Simulation summary

With PET-OMat-S (machine-learned potential), we obtain for nonacobalt octasulfide (space group #225) (-3% [001] uniaxial strain) an average volume per atom of 13.8 Å3/atom. Experimentally, unstrained Co9S8 (Fm-3m) has a volume of 14.39 Å³/atom (diffraction).

Calculations on tantalum monosulfide (space group #187) with DFT (LDA) yield an average volume per atom of 14.7 Å3/atom.

With Tersoff (force field), we obtain for SiGe7 (space group P3m1) (-3% uniaxial strain along [0001]) an average volume per atom of 21.8 Å3/atom.

With PW91, we obtain for O₂PbSeZr (space group #123) (at 5 GPa) an average volume per atom of 18.4 Å3/atom.

Calculations on CsSb₂Se₆ (space group #227) with DFT-PBE yield an average volume per atom of 34.9 Å3/atom.

With DFT-PBEsol, we obtain for MnMo₃P₄ (space group #187) (at 5 GPa) an average volume per atom of 13.2 Å3/atom.

With rev-vdW-DF2, we obtain for molybdenum trioxide (space group #63) an average volume per atom of 12.7 Å3/atom. In the lab, MoO3 (Pnma) shows a volume of 12.69 Å³/atom (diffraction).

Calculations on 2H-tungsten diselenide (at 2 GPa) with DFT (LDA) yield an average volume per atom of 19.0 Å3/atom. In the lab, WSe2 (P63/mmc) at ambient pressure shows a volume of 20.26 Å³/atom (diffraction).

Calculations on BaO₆PbTi₂ (space group #44) (ε_biax = -1% in the (001) plane) with DFT-PBE yield an average volume per atom of 13.1 Å3/atom.

Calculations on ZrPdSe4 (space group P2/m) with rev-vdW-DF2 yield an average volume per atom of 22.6 Å3/atom.

With PET-OMAD-S (machine-learned potential), we obtain for AgTlTe (space group Pnma) (+0.8% biaxial strain in the (001) plane) an average volume per atom of 27.0 Å3/atom. Measurements on unstrained AgTlTe (Pnma) find a volume of 27.44 Å³/atom (diffraction).

With PET-OMat-S (machine-learned potential), we obtain for Mn₆Ni₅Pt (space group #10) (ε_biax = -3.6% in the (010) plane) an average volume per atom of 12.8 Å3/atom.

Calculations on O₄TiV (space group #119) with PET-OMat-S (machine-learned potential) yield an average volume per atom of 11.6 Å3/atom.

With SevenNet-0 (machine-learned potential), we obtain for V6SnGe (space group Pm-3) (-3% biaxial strain in the (001) plane) an average volume per atom of 14.0 Å3/atom.

With MS2, we obtain for Ge₅Si₃ (space group #6) an average volume per atom of 21.8 Å3/atom.

Calculations on TlGaP2 (space group R3m) with DFT-PBEsol yield an average volume per atom of 23.4 Å3/atom.